Q: What does PET-OMat-S (machine-learned potential) give for BaCa2Sb2 (P-3m1, no. 164) (fixed BaCa2Bi2 cell)?
A: The elastic constant C44 is 19.16 GPa.

Task: estimate the PET-OMAD-S (machine-learned potential) result for ZrTiGe2 (P-6m2).
Answer: elastic constant C44 101.8 GPa, VRH Poisson's ratio 0.285, isotropic aggregate VP 5.557 km/s, aggregate shear-wave velocity VS 3.048 km/s and Debye temperature ΘD from the average sound velocity 383.2 K

Task: estimate the PET-OMat-S (machine-learned potential) result for TaN (tantalum nitride) (P6_3/mmc, no. 194).
Answer: elastic constant C44 188.2 GPa, VRH Poisson's ratio 0.284, isotropic aggregate VP 6.247 km/s, aggregate shear-wave velocity VS 3.434 km/s and Debye temperature ΘD from the average sound velocity 516.3 K

Q: What does PET-OMat-S (machine-learned potential) give for Co2PdNi3 (P3m1)?
A: The elastic constant C44 is 75.41 GPa, the VRH Poisson's ratio is 0.293, the isotropic aggregate VP is 5.674 km/s, the aggregate shear-wave velocity VS is 3.071 km/s and the Debye temperature ΘD from the average sound velocity is 449.6 K.

Measurements on Na (Im-3m) find a C44 of 4.31 GPa (single crystal, 300 K) and a Poisson's ratio of 0.342 (bcc).
Task: estimate the DFT (PBEsol) result for Na (sodium) (Im-3m, no. 229).
Answer: elastic constant C44 6.22 GPa and VRH Poisson's ratio 0.343

Task: estimate the SevenNet-l3i5 (machine-learned potential) result for Ni3Au (R-3m).
Answer: elastic constant C44 53.36 GPa, VRH Poisson's ratio 0.356, isotropic aggregate VP 4.549 km/s, aggregate shear-wave velocity VS 2.151 km/s and Debye temperature ΘD from the average sound velocity 305.2 K

Q: What does DFT (PBEsol) give for Ag4FCl3 (P4/mmm)?
A: The elastic constant C44 is -2.68 GPa.

Task: estimate the EAM (force field) result for PtAgCu3 (R3m, no. 160).
Answer: elastic constant C44 29.85 GPa, VRH Poisson's ratio 0.369, isotropic aggregate VP 3.775 km/s, aggregate shear-wave velocity VS 1.720 km/s and Debye temperature ΘD from the average sound velocity 242.3 K

Q: What does PET-OMat-S (machine-learned potential) give for Co3IrSi4 (R3, no. 146)?
A: The elastic constant C44 is 95.68 GPa, the VRH Poisson's ratio is 0.309, the isotropic aggregate VP is 6.369 km/s, the aggregate shear-wave velocity VS is 3.347 km/s and the Debye temperature ΘD from the average sound velocity is 491.9 K.

Q: What does PET-OMAD-S (machine-learned potential) give for Li2PbNAs (P4/mmm, no. 123)?
A: The elastic constant C44 is 18.01 GPa.

Task: estimate the MACE-MPA-0 (machine-learned potential) result for PtCoPd (I4mm, no. 107).
Answer: elastic constant C44 112.4 GPa, VRH Poisson's ratio 0.315, isotropic aggregate VP 4.815 km/s, aggregate shear-wave velocity VS 2.500 km/s and Debye temperature ΘD from the average sound velocity 344.1 K

Task: estimate the MACE-MPA-0 (machine-learned potential) result for AgTlSe2 (P3m1, no. 156).
Answer: elastic constant C44 6.44 GPa, VRH Poisson's ratio 0.400, isotropic aggregate VP 2.738 km/s, aggregate shear-wave velocity VS 1.117 km/s and Debye temperature ΘD from the average sound velocity 120.8 K

Q: What does SevenNet-0 (machine-learned potential) give for AlV3O6 (R3, no. 146)?
A: The elastic constant C44 is 39.69 GPa, the VRH Poisson's ratio is 0.394, the isotropic aggregate VP is 7.279 km/s, the aggregate shear-wave velocity VS is 3.043 km/s and the Debye temperature ΘD from the average sound velocity is 471.5 K.

Task: estimate the MACE-MPA-0 (machine-learned potential) result for CdNaO2 (P4/mmm).
Answer: elastic constant C44 20.94 GPa

Q: What does PET-MAD-S 1.6+D3(BJ) (machine-learned potential) give for BAl2NP2 (P3m1)?
A: The elastic constant C44 is 58.65 GPa, the VRH Poisson's ratio is 0.247, the calculated Vickers hardness (empirical relation) is 11.12 GPa, the isotropic aggregate VP is 8.844 km/s, the aggregate shear-wave velocity VS is 5.125 km/s and the Debye temperature ΘD from the average sound velocity is 704.4 K.

Task: estimate the Stillinger-Weber (force field) result for Hg4S2TeSe (P-4m2).
Answer: elastic constant C44 23.80 GPa

Q: What does PBE+D3(BJ) give for ordered InTe0.5Se0.5 (R3m, no. 160)?
A: The elastic constant C44 is 9.90 GPa.

Q: What does DFT (PBEsol) give for Ga3InN4 (I4/mmm)?
A: The elastic constant C44 is 170.2 GPa, the VRH Poisson's ratio is 0.244, the isotropic aggregate VP is 7.083 km/s, the aggregate shear-wave velocity VS is 4.121 km/s and the Debye temperature ΘD from the average sound velocity is 626.0 K.

Task: estimate the DFT-LDA result for InSbSTe2 (R3m, no. 160) (remark: doubtful: the cell is unstable against strain in DFT).
Answer: elastic constant C44 6.78 GPa and VRH Poisson's ratio 0.395

Task: estimate the MACE-MPA-0 (machine-learned potential) result for Cu3Rh (R-3m).
Answer: elastic constant C44 55.35 GPa, VRH Poisson's ratio 0.318, isotropic aggregate VP 4.970 km/s, aggregate shear-wave velocity VS 2.565 km/s and Debye temperature ΘD from the average sound velocity 365.5 K

Task: estimate the MACE-MPA-0 (machine-learned potential) result for Ca4BiAs (I4mm, no. 107).
Answer: elastic constant C44 22.30 GPa, VRH Poisson's ratio 0.200, isotropic aggregate VP 4.011 km/s, aggregate shear-wave velocity VS 2.458 km/s and Debye temperature ΘD from the average sound velocity 257.8 K

Experimentally, Ag (Fm-3m) has a C44 of 43.7 GPa (single crystal, 293 K, isothermal).
Task: estimate the DFT (PBE) result for Ag (silver) (Fm-3m, no. 225).
Answer: elastic constant C44 46.69 GPa

Q: What does DFT (PBEsol) give for AuCu3-type ScGa3?
A: The elastic constant C44 is 41.87 GPa, the VRH Poisson's ratio is 0.277, the isotropic aggregate VP is 4.750 km/s, the aggregate shear-wave velocity VS is 2.638 km/s and the Debye temperature ΘD from the average sound velocity is 343.0 K.

Task: estimate the rigid-ion Morse (force field) result for ZnSnO3 (zinc metastannate) (R-3, no. 148) (fixed ZnGeO3 cell).
Answer: elastic constant C44 120.9 GPa